Calculated properties

Measurements on GeS (Pnma) find an electron affinity of 4.11 eV (photoemission ionisation energy minus band gap). At the rev-vdW-DF2 level, a sheet of orthorhombic GeS in Pnma (3 layers) shows an electron affinity of 3.78 eV.

At the r2SCAN level, titanium-site tantalum in TiNbB2 in Amm2 (1 in every 7 substituted) shows a density of states within about 0.4 eV of the Fermi level of 0.348 states/eV per atom.

At the SevenNet-l3i5+D3(BJ) (machine-learned potential) level, ScGe2TaO8 in I-4 shows a volume of 10.1 Å³/atom.

According to r2SCAN+D3(BJ), a two-dimensional structure of β-indium monoselenide (1 ML) has an ionization energy of 6.30 eV.

According to PBE, a (010) slab of ordered GeS0.5Te0.5 in Cm (6.0-Å-thick slab) has a surface energy of 0.29 J/m2.

At the PBEsol level, Ti2CoNiSi2 in Pmn21 (remark: doubtful: the average over energy may be far from the value at the Fermi level itself, and can even change the other way) shows a density of states within about 0.4 eV of the Fermi level of 0.702 states/eV per atom.

At the optB88-vdW level, neutral antisite titanium on the lithium sublattice in LiTi3S6 in P-3m1 (40-atom host supercell, chemical potentials taken from the elemental phases) (remark: doubtful: it includes the strain energy of another functional's geometry) shows a formation energy of 0.51 eV.

At the PBE level, neutral antisite silicon on the niobium sublattice in NbTi3Si4 in Pmmm (calculated in a cell of 32 atoms) shows a density of states within about 0.4 eV of the Fermi level of 0.564 states/eV per atom.

According to PBEsol, a (11-20) slab of SnCdTe2 in R-3m (6.5-Å-thick slab) has a work function of 4.58 eV.

According to LDA, a (11-20) slab of CuPt-type In0.5Ga0.5P (4.1-Å-thick slab) has an ionization energy of 5.74 eV.

Measurements on bulk Pd3P (Fe3C type, oP16, Pnma) find a band gap of 0 eV (a metal, no gap). According to LDA, a (010) slab of cementite-type Pd3P (11.1-Å-thick slab) has a theoretical band gap of 0.00 eV.

At the HSE06 level, ordered Sc0.75In0.25N in P4/mmm shows a theoretical widest gap near the Fermi level of 1.384 eV and a theoretical gap between filled and empty levels of 1.384 eV.

According to LDA, a (11-20) slab of Cu3Zn in R-3m (5.1-Å-thick slab) has a density of states within about 0.2 eV of the Fermi level of 0.384 states/eV per atom.

In experiments on SnSe (orthorhombic (GeS-type, Pnma)), the ionisation energy is 4.92 eV ((100) face, XPS secondary cut-off). At the PBE level, a two-dimensional structure of alpha-tin selenide (3 layers thick) shows an ionization energy of 4.54 eV.

Measurements on the (110) surface of ZnSe (F-43m) find an ionisation energy of 6.82 eV ((110) face). At the PBEsol level, a (110) slab of zincblende zinc selenide (12.2-Å-thick slab) shows an ionization energy of 5.67 eV.

At the PBE level, the (10-10) surface of SiGe in P63mc (6.8 Å film, hydrogen-capped) shows a theoretical smallest direct gap of 1.013 eV.